First-principles data

trigonal AsIn$_2$P (#156) / PBEsol / volume: 26.8 Å³ per atom
perovskite GdO$_3$Sc / HSEsol / calculated band gap: 6.00 eV
Co2MnSb (Fm-3m), on the lattice of Co2MnGa / PBEsol / magnetic moment: 1.29 μB per atom
TaNb (Cmmm), on the lattice of TaMo / SevenNet-l3i5 (machine-learned potential) / shear modulus (Hill average): 30.57 GPa / Young's modulus (Hill average): 87.89 GPa / Poisson's ratio (Hill average): 0.437 / longitudinal speed of sound in a polycrystal: 4.529 km/s / transverse speed of sound in a polycrystal: 1.512 km/s / elastic Debye temperature: 199.2 K; vs experimental value: unstrained TaNb (alloy, Im-3m): Debye temperature = 239 K (calorimetric, T³ term of normal-state heat capacity)
rhombohedral Hf$_2$MoN$_5$Ti$_2$ (#160) / LDA / formation energy: -2.06 eV per atom
ReMo₃S₄Se₄ (No. 6), +1.2% (001) biaxial strain / r2SCAN+D3(BJ) / volume: 19.4 Å³ per atom
orthorhombic Cl$_3$I$_3$Ti$_2$ (#38), +1% uniaxial strain along [100] / optB88-vdW (remark: doubtful) / density of states within about 0.2 eV of the Fermi level: 0.518 states/eV per atom
tetragonal Cl$_6$LiRbSr$_2$ (#123), at 3 GPa / RPBE (remark: doubtful) / hole mass (harmonic mean over directions): 2.815 m_e